DFT results

compound & space group & method & theoretical electronic band gap [eV] & lab value \\
\hline
monoclinic AgAs$_{2}$ & #14 & HSE06 & 0.95 & - \\
monoclinic UNa$_{5}$Se$_{5}$ & #12 & HSE06 & 2.03 & - \\
BiScBr6 & C2 & HSE06 & 4.15 & - \\
FrY5S8 & C2/m & HSE06 & 3.09 & - \\
orthorhombic Al$_{4}$FeHf & #51 & r²SCAN & 0.00 & - \\
monoclinic silver dithionate & #14 & HSE06 & 4.82 & - \\
monoclinic CuFrSb$_{2}$S$_{4}$ & #15 & r²SCAN+rVV10 & 1.29 & - \\
Y2InNpO8 & Cmmm & HSE06 & 2.80 & - \\
tetragonal InCrRh$_{2}$ & #139 & r²SCAN & 0.00 & - \\
orthorhombic Sn$_{5}$In$_{6}$Ca & #71 & HSE06 & 0.00 & - \\
GdPdBi & F-43m & HSE06 & 0.34 & band gap 0.07 eV (polycrystal, thermal activation of resistivity above room temperature) \\
monoclinic C$_{7}$H$_{4}$IN & #14 & HSE06 & 3.94 & - \\
cubic NpGaK$_{2}$O$_{6}$ & #225 & HSE06 & 2.69 & - \\
hexagonal AuLa$_{3}$GeS$_{7}$ & #173 & HSE06 & 2.67 & - \\
monoclinic FeMnLaSrO$_{6}$ & #8 & r²SCAN+U & 1.62 & - \\
monoclinic Bi$_{2}$LaK$_{3}$S$_{6}$ & #12 & HSE06 & 3.02 & - \\
orthorhombic Cu$_{3}$Zr$_{2}$Sc & #65 & r²SCAN & 0.00 & - \\
Ra2Cu3O4Br2 & I4/mmm & HSE06 & 1.77 & - \\
monoclinic C$_{5}$H$_{6}$N$_{2}$O$_{4}$ & #15 & HSE06 & 4.85 & - \\
orthorhombic Sr$_{6}$AuC$_{2}$N$_{7}$ & #18 & HSE06 & 1.87 & - \\
monoclinic C$_{2}$H$_{3}$K$_{2}$O$_{5}$P & #14 & HSE06 & 7.01 & - \\
ScZrMnNi3 & R3m & r²SCAN & 0.00 & - \\
MgAu2 & Cmcm & HSE06 & 0.00 & - \\
Y2RhAl3 & R-3m & r²SCAN & 0.00 & - \\
cubic Ta$_{2}$Ag$_{2}$O$_{7}$ & #227 & HSE06 & 0.00 & - \\
monoclinic PaNaK$_{2}$O$_{4}$ & #10 & HSE06 & 5.04 & - \\
monoclinic Pt$_{2}$La$_{6}$Se$_{3}$S & #12 & HSE06 & 0.00 & - \\
orthorhombic AgY$_{7}$S$_{5}$ & #63 & HSE06 & 0.00 & - \\
tetragonal In$_{11}$NiLa$_{3}$ & #123 & r²SCAN & 0.00 & - \\
rhombohedral Ag$_{2}$CaSrBr$_{6}$ & #146 & r²SCAN+rVV10 & 2.62 & - \\
monoclinic ZnMg$_{4}$O$_{5}$ & #12 & GW (G0W0@r²SCAN) & 6.48 & - \\
CaAgP & P4/nmm & HSE06 & 0.86 & - \\